Crystal	Symmetry	Theory	Theoretical band gap [eV]	experiment
ordered Mg0.5Hg0.5In2Se4	Pm	HSE06	0.80	-
La2MgSiO6	R-3	HSEsol	5.46	-
ordered Ba0.1Ca0.9Ir2	P-3m1	r2SCAN	0.00	-
Sr2CaWO6	I4/m	r²SCANh	4.37	Sr2CaWO6 (P21/c): optical gap = 3.6 eV (at room temperature, from the onset of optical absorption)
ordered AgGaTe1.5Se0.5	C2	HSE06	1.26	-
ordered WSe1.5S0.5	R3m	HSE06	1.70	-
Sr2ZnP2	Cmc21	HSE06	1.54	-
Co3B4	Immm	r2SCAN	0.00	-